C6H4N8O3 (C2/c): calculated and measured properties

### Volume
| source | value | notes |
|---|---|---|
| r²SCAN+rVV10 | 10.28 Å³/atom | calculated |
| measured | 11.09 Å³/atom | 293 K, diffraction |